crystal & symmetry & expt. & theory & K$_{0}$ [GPa] \\
\hline
Ag$_{2}$B & Immm & - & HSE06 & 115 \\
BaSrZn2 & P4/mmm & - & PBEsol & 26 \\
wurtzite BeO & P6$_{3}$mc & bulk modulus 212 GPa & PBEsol & 217 \\
ScGa$_{2}$AlN$_{4}$ & Pmm2 & - & SevenNet-0 (machine-learned potential) & 167 \\
Na$_{2}$YScSeS$_{3}$ & Pm & - & PBEsol & 49 \\
Mg$_{2}$Rh$_{3}$In & Cmmm & - & PET-OMat-S (machine-learned potential) & 126 \\
Nb$_{2}$VS$_{3}$ & R32 & - & PBEsol & 193 \\
ScLaAl$_{2}$Si$_{2}$ & P-3m1 & - & HSE06 & 86 \\